{"compound": "B-Ta2O5", "space_group": "C2/c", "system": "Mg_{i}", "method": "r²SCAN with HSE06 band edges", "remark": "further charges may be stable", "unpaired electrons (charge +2)": 0.00, "unpaired electrons (charge +1)": 1}
{"compound": "Hg0.257Zn0.743Se", "space_group": "F-43m", "system": "random alloy", "method": "DFT-HSE06", "calculated band gap with spin-orbit coupling [eV]": 1.49, "calculated gap bowing [eV]": 0.98}
{"compound": "hexagonal Nb2SrBa3O9 (0001)", "space_group": "P63/m", "system": "top layer half a layer of Sr, then 3 O, from the bulk band edges", "method": "DFT-HSE06", "ionization potential [eV]": 4.33}
{"compound": "Sr2GeO4", "space_group": "Fddd", "system": "(111) surface, ending in Sr over O, from the bulk band edges", "method": "DFT-r2SCAN", "ionization potential [eV]": 3.80}
{"compound": "CaCu5-type Fe5Th (10-11)", "system": "top layer half a layer of Fe, then Fe and ThFe2", "method": "DFT-r2SCAN", "surface energy [J/m²]": 2.05}
{"compound": "monoclinic Pd2RhSc8 (001)", "space_group": "C2/m", "system": "top layer ScPd, then Sc and, on the other side, top layer Sc, then Sc and Rh", "method": "DFT-r2SCAN", "mean surface energy [J/m²]": 1.43, "mean tensile surface stress averaged over directions [N/m]": 1.7}
{"compound": "orthorhombic Zn2MgS3", "space_group": "Imm2", "system": "Zn_{S}, 4d site at (0, 0.17, 0.26)", "method": "DD-RSH-CAM", "remark": "further charges may be stable", "transition level above valence band (-1/-2) [eV]": 4.49, "transition level below conduction band (-1/-2) [eV]": 0.04}
{"compound": "tetragonal Fe2YSi2 (101)", "space_group": "I4/mmm", "system": "top layer half a layer of Y, then Fe", "method": "DFT-r2SCAN", "work function [eV]": 3.24}
{"compound": "monoclinic La2SiO5", "space_group": "C2/c", "system": "Al_{Si}", "method": "r²SCAN with HSE06 band edges", "transition level above valence band (0/-1) [eV]": 1.30, "transition level below conduction band (0/-1) [eV]": 4.99}
{"compound": "gudmundite (FeSbS)", "system": "As_{S}, Δμ at the growth limit of lowest defect ΔH_f", "method": "r²SCAN with HSE06 band edges", "formation energy with Fermi level in mid gap [eV]": -0.07}
{"compound": "orthorhombic AlGeI", "space_group": "Cmcm", "method": "r²SCAN+rVV10", "exfoliation energy [meV/Å²]": 13.9, "exfoliation energy [meV/atom]": 40, "layer ionisation energy [eV]": 4.03, "layer electron affinity [eV]": 3.29}
{"compound": "BaTiO3", "space_group": "Amm2", "system": "self-trapped hole", "method": "DFT-r2SCAN", "remark": "By its imaginary polar vibration the perfect crystal would distort at 0 K, and these numbers are for the undistorted form", "trapping energy [eV]": 0.31, "level above valence band [eV]": 1.18, "distortion energy [eV]": 0.87, "hopping barrier [eV]": 0.22}
{"compound": "monoclinic Ga2O3", "system": "Ca_{Ga}–Be_{Ga}", "method": "DFT-HSE06", "remark": "the host may rearrange around Be_Ga–Ca_Ga(+1)", "transition level above valence band (+1/0) [eV]": 0.55, "transition level below conduction band (+1/0) [eV]": 3.63}
{"compound": "monoclinic BiNdBa2O6 (001)", "space_group": "C2/m", "system": "top layer half a layer of Bi, then 2 O, from the bulk band edges", "method": "DFT-HSE06", "remark": "4f levels left out", "electron affinity [eV]": 1.65}
{"compound": "rhombohedral Ni3Yb (10-11)", "space_group": "R-3m", "system": "top layer Ni, then Yb", "method": "DFT-r2SCAN", "work function [eV]": 3.32}
{"compound": "ceria (CeO2)", "space_group": "Fm-3m", "system": "(110) surface, ending in CeO2 over CeO2, from the bulk band edges", "method": "DFT-HSE06", "ionization potential [eV]": 6.07, "measured": "CeO2 (Fm-3m): ionisation energy 7.6 eV (film, (100) face, photoelectron spectroscopy)"}
{"compound": "orthorhombic ScTeO3F", "space_group": "Pnna", "system": "N_{O}, Wyckoff 8e, x = 0.05, y = 0.16, z = 0.35", "method": "r²SCAN with HSE06 band edges", "unpaired electrons (charge +1)": 0.00, "unpaired electrons (charge 0)": 1, "unpaired electrons (charge -1)": 0.00}
{"compound": "orthorhombic Sn2GaMnS5", "space_group": "Cmc21", "method": "r²SCAN+rVV10", "exfoliation energy [meV/Å²]": 39.9, "exfoliation energy [meV/atom]": 96, "exfoliation energy without relaxing the layer [meV/Å²]": 60.6}
{"compound": "rhombohedral Al2SrSb2O7", "space_group": "R32", "system": "N_{O}, crystallographic site 18f, atomic coordinates (-0.0, 0.61, 0.07)", "method": "r²SCAN with HSE06 band edges", "zero phonon line (electron capture at charge 0) [eV]": 2.33, "relaxation energy (electron capture at charge 0) [eV]": 0.96, "mean phonon energy (electron capture at charge 0) [meV]": 58, "lower bound on the Huang Rhys factor (electron capture at charge 0)": 16.7, "classical barrier to nonradiative capture (electron capture at charge 0) [eV]": 0.49, "emission peak if radiative (electron capture at charge 0) [eV]": 1.37}
{"compound": "CaV2O4", "space_group": "C2221", "system": "(130) surface, ending in CaO over 2 O, from the bulk band edges", "method": "r²SCAN+U", "ionization potential [eV]": 3.29}
{"compound": "α-Ta2C", "space_group": "P-3m1", "method": "DFT-r2SCAN", "calculated band gap [eV]": 0.00, "measured": "band gap 0 eV (a metal, no gap)"}
{"compound": "monoclinic Sn3Zn3Cu6Se4S8", "space_group": "Cm", "system": "Va_{Se}, 2a site (0.55, 0, 0.08), most favorable growth conditions for the defect", "method": "r²SCAN with HSE06 band edges", "remark": "further charges may be stable", "formation energy with Fermi level in mid gap [eV]": 1.10}
{"compound": "orthorhombic InZnON (010)", "space_group": "Pmc21", "system": "top layer InO, then ZnN", "method": "DFT-r2SCAN", "surface energy [J/m²]": 1.13}
{"compound": "CuMg2V2O8", "space_group": "P21/c", "system": "(10-1) surface, ending in O over O and O, from the bulk band edges", "method": "DFT-HSE06", "ionization potential [eV]": 8.59}
{"compound": "monoclinic RuSrO3 (001)", "space_group": "P21/m", "system": "top layer O, then RuO, from the bulk band edges", "method": "DFT-HSE06", "ionization potential [eV]": 5.77}
{"compound": "HfO2", "space_group": "Pca21", "system": "N on O's site next to Ta on Hf's site", "method": "DFT-r2SCAN", "lowest energy found relative to the nearest pair (charge 0, 4.59 Å apart) [eV]": 0.40}
{"compound": "CaZrSi2O7", "space_group": "C2", "system": "Li on Ca's site", "method": "DD-RSH-CAM", "remark": "further charges may be stable", "transition level above valence band (0/-1) [eV]": 2.36, "transition level below conduction band (0/-1) [eV]": 6.33}
{"compound": "rhombohedral GaInZnO4", "space_group": "R3m", "system": "Ti_{In}, Δμ at the growth limit of lowest defect ΔH_f", "method": "r²SCAN with HSE06 band edges", "remark": "further charges may be stable", "formation energy with Fermi level in mid gap [eV]": -0.71}
{"compound": "stannite-type SnZnCu2Se4", "system": "Va_{Cu}", "method": "r²SCAN with HSE06 band edges", "transition level above valence band (0/-1) [eV]": 0.05, "transition level below conduction band (0/-1) [eV]": 0.56}
{"compound": "ScNbCo2Bi2", "space_group": "Pmn21", "system": "(001) surface, ending in half a plane of Co over Co and NbBi, from the bulk band edges", "method": "DFT-HSE06", "ionization potential [eV]": 3.92}
{"compound": "triclinic Fe10O11 (100)", "space_group": "P-1", "system": "top layer O, then Fe and FeO, from the bulk band edges", "method": "r²SCAN+U", "electron affinity [eV]": 3.30}
{"compound": "rhombohedral TbTlS2 (10-14)", "space_group": "R-3m", "system": "top layer S, then TlTb", "method": "r²SCAN+rVV10", "outer atoms move out from slab middle (S) [Å]": -0.10}